Within PET-OMAD-S (machine-learned potential), Sr6TiO8 [Fm-3m] is found to have a longitudinal wave velocity of the polycrystalline aggregate of 6.205 km/s, a vt (polycrystal) of 3.695 km/s and a Debye temperature (elastic) of 479.0 K.
GaB2P3 [Imm2] was studied in PBEsol, where its longitudinal wave velocity of the polycrystalline aggregate equals 8.633 km/s, its vt (polycrystal) equals 5.348 km/s and its Debye temperature (elastic) equals 728.8 K.
Y6C3SeS2 [C2/m] was studied in PBEsol, where its longitudinal wave velocity of the polycrystalline aggregate equals 6.341 km/s, its vt (polycrystal) equals 3.827 km/s and its Debye temperature (elastic) equals 474.2 K.
Within MACE-MPA-0 (machine-learned potential), RuCoGaGe [F-43m] is found to have a longitudinal wave velocity of the polycrystalline aggregate of 5.359 km/s, a vt (polycrystal) of 2.458 km/s and a Debye temperature (elastic) of 350.6 K.
Sr2Mg2Au2SiGe3 [C2] was studied in PBEsol, where its longitudinal wave velocity of the polycrystalline aggregate equals 4.214 km/s, its vt (polycrystal) equals 2.431 km/s and its Debye temperature (elastic) equals 291.7 K.
Within PET-OMAD-S (machine-learned potential), CsCl-type YZn (at 2 GPa) is found to have a longitudinal wave velocity of the polycrystalline aggregate of 4.249 km/s, a vt (polycrystal) of 2.298 km/s and a Debye temperature (elastic) of 276.1 K. In the lab, YZn (Pm-3m) at ambient pressure shows a Debye temperature of 306.8 K (single crystal, from elastic constants, single-crystal elastic constants).
MoW2N3 [Cm] was studied in PBEsol, where its longitudinal wave velocity of the polycrystalline aggregate equals 6.724 km/s, its vt (polycrystal) equals 3.586 km/s and its Debye temperature (elastic) equals 553.2 K.
Nb6PtAu [Pm-3] was studied in PBEsol, where its longitudinal wave velocity of the polycrystalline aggregate equals 5.302 km/s, its vt (polycrystal) equals 2.684 km/s and its Debye temperature (elastic) equals 347.9 K.